- GdNaO₆Si₂ [P1̄, No. 2]: PBE+U magnetization M 0.7 μ_B/atom
- FeSi [Pm-3m]: MACE-MPA-0 (machine-learned potential) cell volume per atom 10 Å^3/atom
- Y2Sc3N5 [Immm]: PET-MAD-S 1.6 (machine-learned potential) cell volume per atom 13 Å^3/atom
- La₂NiO₄ [Fmmm, No. 69], ε_biax = -2.4% in the (110) plane: PBEsol maximum local spin moment 1.162 Bohr magnetons, elastic strain energy 11.73 meV atom⁻¹, ⟨σ∥⟩ (tension positive) -6.026 GPa [experimental value: unstrained La2NiO4 (P42/ncm): ordered moment = 1.7 μB (for Ni, roughly)]
- N₅Sc₄Y [I4/mmm, No. 139]: PBE cell volume per atom 12 Å^3/atom
- GeO₄Ti [Cmmm, No. 65]: rigid-ion Morse (force field) cell volume per atom 10 Å^3/atom
- sinoite (disilicon dinitride oxide), ε_biax = -1.2% in the (010) plane: mBJ calculated minimum direct band gap 6.979 eV
- ZnSiN2 [P-6m2], at 4 GPa: PBE D(E) averaged from about 0.2 eV below to about 0.2 eV above EF 0.367 states/eV per atom, average vF 3.792 10⁵ m/s
- 2H-WS2 [P63/mmc]: PET-MAD-S 1.6 (machine-learned potential) (remark: doubtful: it includes the strain energy of another functional's geometry) ΔEf -0.9 eV per atom [experimental value: formation enthalpy = -259.4 kJ/mol (thermochemical tables)]
- Ag2BrI [C2/m], +3.6% shear strain between [010] and [100]: PBE+D3(BJ) electron effective mass 0.18 m_0
- Bi₃BrCl₂Zn₆ [P31m, No. 157]: r2SCAN+D3(BJ) D(E) averaged from about 0.4 eV below to about 0.4 eV above EF 0.165 states/eV per atom
- K₃RbSeTe₄ [Imm2, No. 44], ε_biax = -0.5% in the (001) plane: PBE cell volume per atom 43 Å^3/atom
- C₂Ga₂In [I4/mmm, No. 139]: PBEsol (remark: without LO-TO splitting) highest-frequency Γ mode without LO–TO splitting 451 1/cm
- In3GaP2As2 [Amm2], at 2 GPa: PBEsol (remark: doubtful: the gap is so narrow that the bands may be inverted) electron effective mass 0.02 m_0
- ZnCl2 [R-3m], on the lattice of NiCl2: rev-vdW-DF2 calculated energy gap 4.1 eV
- S₃TeW₂ [P3m1, No. 156]: PBE+D3(BJ) ΔEf -0.7 eV per atom